Computed values

revPBE predicts that hcp Cu [P6_3/mmc, hexagonal] has a lowest Γ-point phonon frequency excluding acoustic modes (imaginary reported as negative) of 105.0 cm^-1. PBE gives Ru7Ni3 [Amm2] (-0.8% biaxial strain in the (100) plane) a V/N of 13 A^3/atom. HSE03 predicts that Th2AsO2I [P4mm] has a computed VBM–CBM gap of 0.6 eV. MACE-MPA-0 (machine-learned potential) gives B2 AgMg [Pm-3m] a V/N of 18 A^3/atom. Experiment gives it a volume of 18.00 Å³/atom (diffraction). PBE gives α-Al2O3 (under biaxial strain of -3.6% in the (0001) plane, other dimensions fixed) a lowest Γ-point phonon frequency excluding acoustic modes (imaginary reported as negative) of 318.7 cm^-1 and an average high-frequency dielectric constant of 3.172. Measurements on unstrained Al2O3 (R-3c) find an electronic permittivity of 3.1 (single crystal, 300 K). BLYP gives intermetallic WMo3 [P2/m, monoclinic] a D(E) averaged from about 0.2 eV below to about 0.2 eV above EF of 0.626 states/eV per atom. PET-OMat-S (machine-learned potential) predicts that W3MoO12 (tungsten molybdenum oxide) [Cmmm, orthorhombic] (remark: without LO-TO splitting) has a top zone-centre optical mode of 975 cm^-1. PBE+D3 predicts that SSe3Sn2 [P-3m1, trigonal] (0.5 GPa) has a CBM effective mass of 0.31 m0. r2SCAN gives Al2AsGaInSb3 [Pm, monoclinic] an a of 7.119 angstrom, a lattice constant b of 4.321 angstrom, a lattice parameter c of 7.514 angstrom, a mass density of 4.875 g cm⁻³, a mean distance to the closest neighbouring atom of 2.599 angstrom and a conventional unit-cell parameter β of 90.01 degrees. HSE06@PBE gives LaYAl2O6 (lanthanum yttrium aluminum oxide) [R32, rhombohedral] (+2.4% biaxial strain parallel to (0001)) a computed VBM–CBM gap of 6.7 eV. MEAM (force field) gives C2Si3 [Cm, monoclinic] (-0.8% strain applied along the [010] axis) a V/N of 12 A^3/atom. PBEsol predicts that Pb4SSe2Te [Pmm2] (at 1.5 GPa) has a V/N of 28 A^3/atom. LDA predicts that AlGe2TaO6 [Fm-3m] has an a of 7.601 angstrom, a mass density of 6.794 g cm⁻³, a mean distance to the closest neighbouring atom of 2.027 angstrom, a shortest Ge–neighbor distance in the first coordination shell of 2.688 angstrom and a maximum first-shell bond length around germanium of 2.688 angstrom. SevenNet-l3i5 (machine-learned potential) gives LaLuF6 [P2/m] a lowest Γ-point phonon frequency excluding acoustic modes (imaginary reported as negative) of -72.45 cm^-1. PBEsol predicts that Hg3STe2 [P3m1, trigonal] (-0.75% strain applied along the [0001] axis) (remark: without LO-TO splitting) has a top zone-centre optical mode of 234 cm^-1. PBE predicts that intermetallic Pt6InBi [P4/mmm, tetragonal] has a V/N of 17 A^3/atom. PET-OMAD-S (machine-learned potential) gives intermetallic BaSrCa2Sn2 [Pmn2_1, orthorhombic] a V/N of 35 A^3/atom. PBEsol+D3(BJ) predicts that Ca2ZnN2 (calcium zinc nitride) [I4/mmm, tetragonal] has a C33 of 258.0 GPa, a C44 of 23.92 GPa, a Poisson's ratio (Hill) of 0.293, a vL (polycrystal) of 6.609 km/s, an aggregate shear-wave velocity VS of 3.577 km/s and a Debye temperature ΘD from the average sound velocity of 481.0 K. optB88-vdW gives a two-dimensional (2D) nanosheet of Sc2SeTe2 (uniaxial strain of +2% in the sheet plane, transverse to the shortest primitive vector) (remark: doubtful) an ionisation energy of 5.2 eV. SCAN gives MnZnO2 (manganese zinc oxide) [Pmc2_1, orthorhombic] (-3% biaxial strain parallel to (001)) a maximum atom-resolved spin moment of 4.453 Bohr magnetons. r2SCAN gives AgCrF4 (silver chromium fluoride) [P2/c, monoclinic] a maximum atom-resolved spin moment of 2.880 Bohr magnetons. WC predicts that AsGaInSb [Pmm2, orthorhombic] has a lowest Γ-point phonon frequency excluding acoustic modes (imaginary reported as negative) of 47.19 cm^-1. PBE+D3 gives a two-dimensional (2D) nanosheet of AlBN2 an ionisation energy of 5.3 eV. SevenNet-0 (machine-learned potential) gives YIn2 [P4/nmm] a formation energy from the elements of -0.4 eV atom⁻¹. PW91 predicts that intermetallic FeCo [Pm-3m, cubic] (lattice parameters set to FePd values) (remark: doubtful) has a D(E) averaged from about 0.2 eV below to about 0.2 eV above EF of 0.587 states/eV per atom and a near-EF spin polarization of -42.99 %. r²SCAN+D3(BJ) gives Ga2TeSe [R3m] a V/N of 28 A^3/atom. MS2 gives zinc-blende SiGe [F-43m] (+1.6% biaxial strain in the (110) plane) a strain energy of 6.965 meV/atom and a ⟨σ∥⟩ (tension positive) of 3.138 GPa. PBE gives Na2MnNiO4 (sodium manganese nickel oxide) [I-4m2, tetragonal] (-1.6% biaxial strain parallel to (100)) a net magnetization of 0.4 μ_B/atom. PBE gives zincblende CdS [F-43m, cubic] an incompressibility of 54 GPa. Experimentally, CdS (greenockite, P63mc) has a bulk modulus of 60.7 GPa (single crystal, 298 K, adiabatic, constant electric field). PBE predicts that O4Se2Ti3 [C2, monoclinic] (-1.5% biaxial strain parallel to (001)) has a maximum first-shell bond length around selenium of 2.418 angstrom and a strain perpendicular to the (001) plane of 1.486 %. r2SCAN predicts that α-Fe has a C12 of 154.7 GPa, a C44 of 99.90 GPa and a maximum atom-resolved spin moment of 2.692 Bohr magnetons. Measurements on it find a C12 of 141 GPa (α, single crystal), a C44 of 116 GPa (bcc, 250 K) and an ordered moment of 2.2 μB (for Fe, polarized neutron diffraction). PBEsol gives AgNbO3 (silver niobium oxide) [R-3, rhombohedral] a computed smallest direct gap of 2.259 eV. Experimentally, AgNbO3 (Pbcm) has a band gap of 2.8 eV (polycrystal, UV-vis absorption).